Computed values

With LDA, we obtain for Ag2MnSnS4 (I-42m) (+2% biaxial strain in the (001) plane) a magnetic moment of 0.61 μB per atom. With PBEsol, we obtain for NaMnSb (P4/nmm) a magnetic moment of 0.00 μB per atom. Calculations on CoCu (Pm3̄m) with PBEsol yield a magnetic moment of 0.72 μB per atom. With PBE, we obtain for CrFe₃O₆ (R3) (+1% equibiaxial strain in (0001)) a magnetic moment of 0.20 μB per atom. Calculations on Ni₃Zn (Pm3̄m) (in the unit cell of Ni₃Si) with WC yield a magnetic moment of 0.30 μB per atom. Calculations on BaFe₂S₄ (P6₃22) with LDA yield a magnetic moment of 0.00 μB per atom. Calculations on VAl3O6 (Pc) with r²SCAN yield a magnetic moment of 0.20 μB per atom. As measured, unstrained GdPd3 (cubic AuCu3 type, Pm-3m) has a saturation moment per atom of 1.75 μB (1.8 K, isothermal magnetisation). Calculations on GdPd₃ (Pm3̄m) (ε_biax = +1.6% in the (110) plane, all other strains zero) with PBEsol yield a magnetic moment of 1.78 μB per atom.